crystal	space group	measured	method	shear modulus [GPa]	Young's modulus [GPa]
SnCdTl2Te4	I-42m, tetragonal	-	r2SCAN+rVV10	15	38
BiZn2O2(PO4)	Pnma	-	r2SCAN+rVV10	44	117
Sr3Li4Ge2N6	C2/m, monoclinic	-	r²SCAN	59	146
ZrMnO3	R3c, rhombohedral	-	r²SCAN	73	193
chalcopyrite SnBeP2	-	-	r²SCAN	55	134
PuSr3N4	Fmm2, orthorhombic	-	r²SCAN	45	114
Cd4CuSe5	I-4m2, tetragonal	-	r²SCAN	14	39
TiCrLaCaO6	P2_1, monoclinic	-	r2SCAN+U	103	262
InCa2N	Cmcm, orthorhombic	-	r²SCAN	34	82
ordered CdSiAs0.5P1.5	C2, monoclinic	-	r2SCAN+rVV10	40	103
Ca2FeO3Cl	P4/nmm	-	r²SCAN	44	108
Sr2Cu3Ga5	Ibam	-	r²SCAN	35	90
Au2ZnO4	I4_1/amd, tetragonal	-	r2SCAN+U	29	78
A15 Nb3Te	-	-	r²SCAN	93	237
GaSr6N5	P6_3/mcm, hexagonal	-	r²SCAN	31	81
HfSiO4	I41/amd	Young's modulus = 297 GPa (powder, nanoindentation)	r2SCAN+rVV10	116	299